According to GW (G0W0@PBE), B1 NaCl has a calculated band gap of 8.07 eV. When NaCl (Fm-3m) is measured, the band gap is 9.0 eV.
At the DFT-PBE level, Sr2ZrSnO6 (space group P4/mmm) shows a calculated band gap of 3.10 eV.